Pd₂PtSi₄Zr (Pm) | MACE-MPA-0 (machine-learned potential) | G_VRH: 43.07 GPa | modulus of elasticity (Hill average): 115.6 GPa | ν_VRH: 0.342 | speed of sound (longitudinal, polycrystalline): 4.722 km s⁻¹ | isotropic aggregate VS: 2.314 km s⁻¹ | ΘD (elastic): 308.5 K
orthorhombic SeSn (Pnma), +6.75% shear strain between [100] and [001] | HSE06 | computed Eg: 1.01 eV; vs measured: unstrained SeSn (orthorhombic GeS type, Pnma): band gap = 0.9 eV
Ag₂Co₂Cu₃ (R3m), at 6 GPa | PBEsol | DOS near EF (about ±0.2 eV): 0.769 states/eV per atom | spin polarization ratio near the Fermi energy: -59.88 % | maximum site-projected spin moment: 1.609 μ_B
CoCuRuTi₃ (I4/mmm), I4/mmm order with 100% unlike pairs | MACE-MPA-0 (machine-learned potential) | B0: 151 GPa
AsAt₃P₂Sr₆ (C2/m), -2% uniaxial strain along [100] | HSE06 | computed Eg: 2.18 eV
Ag₇Ge (Fm3̄m) | r²SCAN | V/N: 17.3 Å³ per atom
GeSi₂Sn (Pmm2), +3% biaxial strain in the (001) plane | LDA | strain-induced change in total energy: 15.22 meV atom⁻¹ | average in-plane stress (tensile positive): 3.324 GPa
AgCrF₂Te (P4/mmm), spins parallel | PBEsol | total magnetic moment per atom: 0.66 μB per atom
Br₃K₂Tl (Immm) | PBEsol | G_VRH: 7.77 GPa | modulus of elasticity (Hill average): 20.26 GPa | ν_VRH: 0.304 | speed of sound (longitudinal, polycrystalline): 2.594 km s⁻¹ | isotropic aggregate VS: 1.376 km s⁻¹
NbO₁₂Y₆ (R3̄) | MACE-MPA-0 (machine-learned potential) | frequency of the lowest Γ-point optical mode (negative values denote imaginary frequencies): 102.6 cm⁻¹
MgO (Pm-3m), at 4 GPa | HSE06 | computed Eg: 4.50 eV; vs measured: MgO (Fm-3m) at ambient pressure: band gap = 7.6 eV
C₃SiZr₈ (R3̄m), on the lattice of Ti8SiC3 | r²SCAN | mean distance to the closest neighbouring atom: 2.224 Å | average distance from the Zr site to its first coordination shell: 2.214 Å
PuSi (Pm3̄m) | LDA | DOS near EF (about ±0.2 eV): 2.619 states/eV per atom | mean carrier speed at the Fermi energy: 1.724 10⁵ m/s | spin polarization ratio near the Fermi energy: 74.48 % | maximum site-projected spin moment: 4.957 μ_B
simple hexagonal Si (P6/mmm), started as Cmcm | OFR2 | refractive index n (λ = 193 nm): 0.471 | extinction coefficient k at 193 nm: 2.767; vs measured: Si (Fd-3m): refractive index = 3.5 (mid-infrared)
Rh4NiPtAl6 (C2/m) | SOGGA11 | V/N: 13.6 Å³ per atom
Sb₂U (P4/nmm), +1% uniaxial strain along [100] | WC | DOS near EF (about ±0.4 eV): 2.154 states/eV per atom | maximum site-projected spin moment: 1.785 μ_B; vs measured: unstrained Sb2U (P4/nmm): ordered moment = 1.9 μB (single crystal, for U, elastic neutron scattering)